Simulation summary

We ran GGA-PBEsol on FeAs₂ (I4/mcm, tetragonal) and found that its volume is 14 Å³/atom. When FeAs2 (Pnnm) is measured, the volume is 15.24 Å³/atom (diffraction).

When body-centered cubic Au is calculated with GGA-PBEsol, the volume is 17 Å³/atom. When Au (Fm-3m) is measured, the volume is 16.88 Å³/atom (293 K, diffraction).

When LiCuIn2Te4 (I-42m) is calculated with DFT-LDA, the volume is 30 Å³/atom.

When SrThF₆ (Fm-3m, cubic) is calculated with HSE06 hybrid DFT, the volume is 25 Å³/atom.

We ran SevenNet-l3i5 (machine-learned potential) on Ag₂POF₅ (Imm2, orthorhombic) and found that its volume is 17 Å³/atom.

We ran N12 on Y2Ir2Cd (Immm) and found that its volume is 21 Å³/atom.

We ran r²SCAN+SOC on KRbLaSbSe₄ (P2/m, monoclinic) and found that its volume is 32 Å³/atom.

We ran HSE06 hybrid DFT on MgLa₂ (Cmcm, orthorhombic) (under biaxial strain of -1% in the (001) plane) and found that its volume is 34 Å³/atom.

When PtCuAgSb (F-43m, cubic) is calculated with GGA-PBEsol, the volume is 17 Å³/atom.

We ran optB88-vdW on alpha-Ga2O3 (R-3c) and found that its volume is 10 Å³/atom. Experimentally, Ga2O3 (C2/m) has a volume of 10.44 Å³/atom (273 K, diffraction).

We ran GGA-PBEsol on SnGe3Se8 (P-4) and found that its volume is 28 Å³/atom.

When NaLi₃Sr₂Te₄ (Cm, monoclinic) is calculated with DFT-LDA, the volume is 28 Å³/atom.

We ran r²SCAN+D3(BJ) on Ti2CuAl3 (R-3m) and found that its volume is 15 Å³/atom.

When MgCu2InGaS5 (Cm) is calculated with HSE06 hybrid DFT, the volume is 21 Å³/atom.

We ran rev-vdW-DF2 on Hf₃ZrSn₂ (P-4m2, tetragonal) and found that its volume is 23 Å³/atom.

We ran HSE06 hybrid DFT on Sr₂ScTaO₆ (R-3, rhombohedral) and found that its volume is 13 Å³/atom.

We ran SevenNet-0 (machine-learned potential) on Ru₂NiAl₃ (P-3m1, trigonal) (under biaxial strain of +4.5% in the (0001) plane) and found that its volume is 14 Å³/atom.

We ran PET-OMat-S+D3(BJ) (machine-learned potential) on Hf₃Zr₂S₆Se₄ (P3m1, trigonal) and found that its volume is 23 Å³/atom.

When Cs₂HgCl (Cmcm, orthorhombic) is calculated with GGA-PBEsol, the volume is 45 Å³/atom.

We ran HISS on Cd₂SSe (I4₁/amd, tetragonal) (under biaxial strain of +0.75% in the (001) plane) and found that its volume is 22 Å³/atom.

When FeCo2Mg4 (I4/mmm) is calculated with GGA-PBEsol, the volume is 16 Å³/atom.

We ran r2SCAN meta-GGA on Ba₂CaSe₃ (P-3m1, trigonal) and found that its volume is 33 Å³/atom.

When InGa5Bi6 (P3m1) (at 8 GPa) is calculated with optPBE-vdW, the volume is 30 Å³/atom.

When CaLuCo₂Ge₂ (C2/m, monoclinic) is calculated with r2SCAN meta-GGA, the volume is 18 Å³/atom.

We ran PET-OMAD-S (machine-learned potential) on In₄P₃Te (Pm-3m, cubic) and found that its volume is 23 Å³/atom.

We ran LDA+U on RbMgZnBO₃Br₂ (R3, rhombohedral) and found that its volume is 22 Å³/atom.

We ran r2SCAN meta-GGA on YCuAu₄ (R3m, rhombohedral) and found that its volume is 18 Å³/atom.

When Sr₂Sn₄SbAs₃ (Cm, monoclinic) is calculated with optB88-vdW, the volume is 31 Å³/atom.

When VIr3 (Pm-3m) (at 9 GPa) is calculated with r2SCAN meta-GGA, the volume is 13 Å³/atom. As measured, VIr3 (Pm-3m) at ambient pressure has a volume of 13.85 Å³/atom (diffraction).

We ran r2SCAN meta-GGA on CsRbMg₂P₂ (P4mm, tetragonal) and found that its volume is 28 Å³/atom.

We ran r2SCAN meta-GGA on CsKNa2Te2 (P4mm) (+2.4% biaxial strain in the (110) plane) and found that its volume is 39 Å³/atom.

When BaIr₂Cu (Cm, monoclinic) is calculated with SevenNet-l3i5 (machine-learned potential), the volume is 22 Å³/atom.